{"formula": "LiNSSr2", "sg": "P4/mmm", "xc": "SevenNet-l3i5 (machine-learned potential)", "formation energy [eV/atom]": -1.10}
{"formula": "AgGa2Mo", "sg": "P4/mmm", "xc": "r2SCAN", "density of states within about 0.2 eV of the Fermi level [states/eV per atom]": 0.508, "Drude plasma energy (mean over directions) [eV]": 5.019, "Drude plasma energy (in the basal plane) [eV]": 4.833, "Drude plasma energy (along c) [eV]": 5.373, "resistivity times mean free path, ρλ (mean over directions) [10⁻¹⁶ Ω m²]": 12.29, "resistivity times mean free path, ρλ (in the basal plane) [10⁻¹⁶ Ω m²]": 13.63}
{"formula": "BaO6RaSnZr", "sg": "F-43m", "xc": "HSE06", "density [g/cm³]": 7.636, "mean distance to the nearest neighbour [Å]": 2.255, "lattice constant a [Å]": 8.350, "mean distance from Ra to its 12 nearest neighbours [Å]": 2.952, "mean distance from Ba to its 12 nearest neighbours [Å]": 2.952}
{"formula": "SrMg2Zr3N6", "sg": "C2/m", "xc": "PBEsol", "remark": "doubtful", "mean electronic relative permittivity": 9.563, "long-wavelength refractive index (mean over directions)": 3.092}
{"formula": "wurtzite indium antimonide", "case": "-1.5% biaxial strain in the (0001) plane", "xc": "r2SCAN", "remark": "without LO-TO splitting", "highest zone-center phonon [cm-1]": 182, "experimental value": "unstrained InSb (zinc blende, F-43m): highest zone-centre phonon = 180 cm⁻¹ (Raman spectroscopy)"}
{"formula": "CGe5", "sg": "P2_1", "case": "+3% uniaxial strain along [010]", "xc": "WC", "theoretical band gap [eV]": 0.00}
{"formula": "BiGeSeTe2", "sg": "C2", "case": "+1% biaxial strain in the (001) plane", "xc": "LDA", "energy relative to the unstrained cell [meV/atom]": 1.250, "mean in-plane stress, positive in tension [GPa]": 0.677}
{"formula": "BaS2Sn", "sg": "Pm", "xc": "GLLB-SC", "hole mass (harmonic mean over directions) [m_e]": 0.420}
{"formula": "ordered In0.25Ga0.75P", "sg": "P3m1", "xc": "HSE06", "lowest optical phonon at the zone centre (negative if imaginary) [cm⁻¹]": 55.33}
{"formula": "NiCuSn4", "sg": "P4/mmm", "case": "+2.4% shear strain between [110] and [001]", "xc": "PBEsol", "lowest optical phonon at the zone centre (negative if imaginary) [cm⁻¹]": 60.66}
{"formula": "PdPtSn", "sg": "C2/m", "xc": "optB86b-vdW", "density of states within about 0.2 eV of the Fermi level [states/eV per atom]": 0.472}
{"formula": "Au2HgPbTe4", "sg": "I-42m", "case": "on the lattice of Au2HgGeTe4", "xc": "MACE-MPA-0 (machine-learned potential)", "remark": "without LO-TO splitting", "highest zone-center phonon [cm-1]": 150}